| crystal | symmetry | system | method | volume [Å³ per atom] | measured |
|---|---|---|---|---|---|
| BaAl2SnO6 | P-3m1 | - | SevenNet-0+D3(BJ) (machine-learned potential) | 13.0 | - |
| MgZn4Se3Te2 | Cm | - | r²SCAN | 25.8 | - |
| MoNi4 | I4/m | +3% (001) biaxial strain | LDA | 11.1 | unstrained MoNi4 (I4/m): volume = 11.66 Å³/atom (diffraction) |
| Cu4Si | I-42m | - | PET-OMat-S (machine-learned potential) | 13.5 | - |
| NaBeP | P4/nmm | - | r²SCAN | 15.7 | - |
| BaCu2O2 | I4_1/amd | at 6 GPa | WC | 15.0 | BaCu2O2 (I41/amd) at ambient pressure: volume = 16.48 Å³/atom (diffraction) |
| Sc2S2BrI | Pmm2 | - | LDA | 25.5 | - |
| MgPb2I6 | C2/m | -3% uniaxial strain along [010] | rVV10 | 40.1 | - |
| La3Ti3Al2C2 | Fmmm | - | HSE06 | 20.8 | - |
| Mg2HfZn3 | P4/mmm | - | mBEEF | 17.2 | - |
| Sc8Si3C3 | C2 | - | HSE06 | 17.2 | - |
| CsIS2O | Cm | - | r2SCAN+D3(BJ)-ATM | 29.2 | - |